First-principles data

According to DFT (PBEsol), Co2Ru3 in I4/mmm, #139 (ε_[001] = -1.2%, uniaxial) has a mean atomic volume of 12.1 Å3/atom.
At the PET-OMAD-S (machine-learned potential) level, GaPd6Zr in Amm2, #38 shows a mean atomic volume of 15.0 Å3/atom.
According to r2SCAN+D4, alpha-PbO2-type MgH2 (ε_[010] = +1.6%, uniaxial) has a mean atomic volume of 9.8 Å3/atom. Experimentally, unstrained MgH2 (P42/mnm) has a volume of 10.27 Å³/atom (diffraction).
According to MEAM (force field), ZrCu in Pm-3m, #221 (ε_[111] = +4.5%, uniaxial) has a mean atomic volume of 17.7 Å3/atom.
According to DFT (PBEsol), HgAg2GeSe3Te in Cm, #8 has a mean atomic volume of 27.1 Å3/atom.
At the hybrid DFT (HSE06) level, Mg4Pt2PdAg in R-3m shows a mean atomic volume of 16.2 Å3/atom.
At the DFT (PBEsol) level, GaAlZn2Y in P2221, #17 shows a mean atomic volume of 17.7 Å3/atom.
According to DFT (PBEsol), TiHf2VO8 in C222 has a mean atomic volume of 12.4 Å3/atom.